RbScSe₂O₆ (P6₃mc), neutral O vacancy defect (3-fold site), 40-atom simulation cell; DD-RSH-CAM; calculated widest gap near the Fermi level: 5.190 eV; calculated gap between filled and empty levels: 5.190 eV; vs observed: undoped RbScSe2O6 (P63mc): optical gap = 4.9 eV (298 K, UV-vis diffuse reflectance)
NbCo₂Al₃ (P4/mmm), neutral Al vacancy defect (4-fold site), 24-atom simulation cell; r2SCAN meta-GGA; mean outward shift of the defect site's first shell of neighbours: -0.015 Å; largest shift of a host atom: 0.051 Å
Zr4Bi3 (I-43d), neutral Zr interstitial, 28-atom cell, Zr-rich; HSE06 hybrid DFT (remark: doubtful: it includes the strain energy of another functional's geometry); defect formation energy: 2.4 eV
ordered ZnGeTe₀.₂₅Se₀.₇₅ (P3m1); vdW-DF3-opt2; volume: 21 Å³/atom
LaRhAsO (P4/nmm), neutral La vacancy defect, 32-atom simulation cell, with respect to the elemental phases; r²SCAN+rVV10+SOC (remark: doubtful: it includes the strain energy of another functional's geometry); defect formation energy: 6.8 eV
V₆MnIn (Pm-3); PBEsol+DMFT; largest lasting moment of a d shell in the paramagnet: 0.371 μB; largest instantaneous moment of a d shell: 2.155 μB
Hf₅Mo₅Ge₆ (P321), Si incorporated on the Ge sublattice (next to 2 Ge, 5 Hf and 4 Mo), 1 out of 12; HSE06 hybrid DFT; density of states within about 0.4 eV of the Fermi level: 0.464 states/eV per atom
Ti₂RhSi₂ (P4/mbm), (100) facet, 6.1 Å thick layer; DFT (PBEsol); density of states within about 0.2 eV of the Fermi level: 0.814 states/eV per atom
In3Sn4 (I4/mmm), Ga substituting for In (next to 8 In and 4 Sn), 1 in 15; AM05; density of states within about 0.4 eV of the Fermi level: 0.489 states/eV per atom
BaAlSnH, (11-20) film, roughly 11 angstroms thick, using the ordered phase's crystallographic axes, outermost hydrogen atoms replaced by iodine; HISS; electron affinity: 3.7 eV
HfFe₄Pt (F-43m), Ta incorporated on the Hf sublattice, 1 out of 4; WC; density of states within about 0.4 eV of the Fermi level: 0.907 states/eV per atom; spin polarisation near the Fermi level: -26.29 %; net spin moment of the cell: 31.7 μB; largest spin moment on one atom: 2.033 μB
LaYIrGa (Amm2); HISS; density of states within about 0.2 eV of the Fermi level: 0.604 states/eV per atom; mean Fermi velocity: 4.311 10⁵ m/s
Ti₂TaMn (P4/mmm); r2SCAN meta-GGA; density of states within about 0.4 eV of the Fermi level: 0.962 states/eV per atom
Co₃Al₂Si (P4/mmm); DFT (PBEsol); bulk modulus: 204 GPa
Zr₄Cu₃ (I4/mmm); DFT (PBEsol) (remark: without LO-TO splitting); top optical phonon: 221 cm-1
Ag₃Al₅ (P4/mmm), (110) facet, 8.1 Å thick layer; r2SCAN meta-GGA; work function: 4.3 eV
ZrSiP₂ (Pm); DFT-LDA (remark: doubtful: it includes the strain energy of another functional's geometry); energy of formation: -0.9 eV/atom
SnC5Si2 (I-4); GFN1-xTB (tight binding); calculated band gap: 1.6 eV
Mo₁₅Si₂Sb₁₀ (C2/m), dopants on mutually distant sites; r²SCAN+SOC (remark: doubtful: it includes the strain energy of another functional's geometry); interaction energy of the pair (negative for attraction): -0.116 eV
KFeAlH₆ (C2); v2-sregTM; mean electron mass: 1.46 m_e
LiLuSTe (P3m1), (11-20) facet, 12.2 Å thick layer; r²SCAN+D3(BJ)+SOC; ionization energy: 5.2 eV
MnFe2Pt8 (C2/m), (100) surface, 13.3 Å film; r²SCAN+rVV10 (remark: doubtful: it includes the strain energy of another functional's geometry); surface energy: 2.5 J/m2
Ni2CuAl (R-3m); DFT (PBEsol) (remark: doubtful: the average over energy may be far from the value at the Fermi level itself, and can even change the other way); spin polarisation near the Fermi level: -16.91 %
Fe₂Ir₅Ni₂ (C2/m); OFR2 (remark: not the ground state); density of states within about 0.2 eV of the Fermi level: 1.175 states/eV per atom; spin polarisation near the Fermi level: 2.56 %; largest spin moment on one atom: 2.809 μB
NaCd4As3 (R-3m), (11-20) surface, 6.7 Å film; DFT-LDA; work function: 4.7 eV
ordered Rb₀.₅K₀.₅LiSe (P4mm), As incorporated on the Se sublattice (site 2 of 2), 1 out of 8; HSE12 (remark: doubtful: the cells may be in different spin or electronic states, so their differences needn't come from the stated change); calculated widest gap near the Fermi level: 1.535 eV; calculated gap between filled and empty levels: 1.141 eV
TiNbCN (C2/m); DFT (PBEsol); volume: 10 Å³/atom
V7Ni (Im-3m), Cu substituting for Ni, 1 in 4; r2SCAN meta-GGA; density of states within about 0.4 eV of the Fermi level: 1.329 states/eV per atom
Li₂SrAsH (Cmcm); DFT (PBEsol); bulk modulus: 40 GPa
ScInGaN₃ (P3m1), Y incorporated on the Sc sublattice (site 2 of 2), 1 out of 6; HSE06 hybrid DFT (remark: doubtful: it includes the strain energy of another functional's geometry); substitution energy: 0.7 eV
Ti6ZnTe2 (P-62m), neutral Zn-on-Ti antisite (11-fold site), 27-atom cell; HSE06 hybrid DFT; density of states within about 0.4 eV of the Fermi level: 0.434 states/eV per atom
Ti₃CuZn₂CdSi₂ (Amm2); PET-MAD-S 1.6 (machine-learned potential); elastic Debye temperature: 405.6 K